| Crystal | Space group | Theory | Remark | Volume per atom [Å3/atom] | experiment |
|---|---|---|---|---|---|
| Nd₂Ti₂O₇ | P2₁ | revPBE | - | 13.0 | volume = 12.26 Å³/atom (293 K, diffraction) |
| orthorhombic Ca₂Ge | - | OFR2 | - | 27.1 | Ca2Ge (P63mc): volume = 31.39 Å³/atom (diffraction) |
| Fe₃Si | Fm3̄m | r²SCAN0 | - | 12.4 | volume = 11.34 Å³/atom (diffraction) |
| BaTm₂CuO₅ | Pnma | DFT-PBEsol | - | 12.9 | volume = 13.28 Å³/atom (diffraction) |
| B₄C | Cm | HSE06+D3 | - | 7.0 | - |
| Cs₂W₃O₉(TeO₃) | P6₃ | vdW-DF3-opt2 | - | 16.0 | volume = 16.03 Å³/atom (296 K, diffraction) |
| NaInTe₂ | I4/mcm | BLYP | - | 35.8 | volume = 31.53 Å³/atom (diffraction) |
| clausthalite (PbSe) | - | DFT-PBEsol | - | 28.4 | volume = 28.45 Å³/atom (120 K, diffraction) |
| forsterite (Mg₂SiO₄) | Pnma | revPBE+D3 | - | 10.4 | volume = 10.34 Å³/atom (diffraction) |
| PbO-type FeTe | - | optB88-vdW | - | 22.9 | FeTe (P63/mmc): volume = 17.67 Å³/atom (diffraction) |
| D022 TaAl₃ | - | AM05 | - | 15.6 | volume = 15.75 Å³/atom (293 K, diffraction) |
| BaPd(IO₃)₄ | P1 | PBE+D3 | - | 16.6 | volume = 16.60 Å³/atom (293 K, diffraction) |
| RbTbSe₂ | R3̄m | BLYP | - | 33.1 | volume = 30.37 Å³/atom (153 K, diffraction) |
| rock-salt HfC | Fm-3m | RPBE | - | 12.8 | - |
| GaV₄S₈ | F4̄3m | OFR2 | - | 16.9 | volume = 17.34 Å³/atom (diffraction) |
| bcc Na | - | vdW-DF-cx | - | 38.6 | volume = 37.98 Å³/atom (78 K, diffraction) |
| Li(H₂SeO₃)(HSeO₃) | Pc | optB88-vdW | - | 10.8 | volume = 10.77 Å³/atom (diffraction) |
| GdRh₂Si₂ | I4/mmm | DFT-PBEsol | - | 16.1 | - |
| ZnSc2S4 | Fd-3m | DFT (r2SCAN) | - | 20.6 | - |
| scacchite (MnCl₂) | R3̄m | BLYP | it relaxed far from the starting structure | 43.1 | - |
| δ-VN | - | DFT (LDA) | - | 8.2 | volume = 8.82 Å³/atom (293 K, diffraction) |
| orthorhombic PtSi | Pnma | DFT (LDA) | - | 14.7 | volume = 14.79 Å³/atom (diffraction) |
| hexagonal La2O3 | P-3m1 | r²SCANh | - | 16.4 | La2O3 (Ia-3): volume = 18.62 Å³/atom (diffraction) |
| PbFeO(BO₃) | Pnma | r²SCANh | - | 12.6 | volume = 12.43 Å³/atom (diffraction) |
| Heusler Co2MnSi | Fm-3m | revTPSS | - | 10.8 | volume = 11.09 Å³/atom (diffraction) |
| Cs3Bi2Br9 | P-3m1 | optB88-vdW | - | 38.4 | volume = 38.79 Å³/atom (diffraction) |
| Tl₂TeI₆ | P2₁/c | DFT (r2SCAN) | - | 42.4 | volume = 40.12 Å³/atom (diffraction) |
| millerite (NiS) | R3m | B3LYP | - | 15.6 | volume = 13.96 Å³/atom (diffraction) |
| Na₂CdSnS₄ | C2 | DFT (r2SCAN) | - | 26.7 | - |
| CsSnI₃ | Pnma | HSE06+D3 | it relaxed far from the starting structure | 44.2 | volume = 43.59 Å³/atom (300 K, diffraction) |
| NASICON-type RbTi₂(PO₄)₃ | - | r²SCAN+D4 | - | 13.1 | volume = 12.97 Å³/atom (295 K, diffraction) |
| szomolnokite (FeSO4·H2O) | C2/c | vdW-DF2 | - | 10.8 | volume = 10.12 Å³/atom (298 K, diffraction) |